DFT results

crystal & space group & case & functional & computed E$_{gap}$ [eV] & experimental value \\
\hline
Ba$_{16}$TiSn$_7$S$_{32}$ (barium titanium tin sulfide) & #1 & - & r2SCAN+rVV10 & 2.5 & - \\
Sr$_4$GeN$_4$ & #15 & - & HSE & 2.0 & - \\
Bi$_4$HgSe$_7$ (bismuth mercury selenide) & #12 & - & HSE & 1.1 & - \\
wulfenite (PbMoO$_4$) & - & - & DD-RSH-CAM with spin-orbit coupling & 4.4 & - \\
Li$_2$Al$_2$SiO$_6$ & #9 & - & HSE & 6.4 & - \\
Zn(SH)Br & P63mc & - & HSE & 4.2 & - \\
PdSe & P42/m & - & HSE & 0.3 & band gap = 0.2 eV (B34, polycrystal, thermal gap, n-type) \\
K$_2$ZnSe$_2$ (potassium zinc selenide) & #72 & - & DD-r2SCANH with spin-orbit coupling & 4.2 & band gap = 3.4 eV (powder, diffuse reflectance) \\
CsK$_2$BS$_3$ & #59 & - & r2SCAN+rVV10 & 2.9 & - \\
brownmillerite-type Sr$_2$In$_2$O$_5$ & - & start: r²SCAN & GW (G0W0@r2SCAN) & 2.9 & - \\
LiSCN & #62 & - & r²SCAN & 4.0 & - \\
Ga2S5 & C2/m & - & HSE & 2.1 & - \\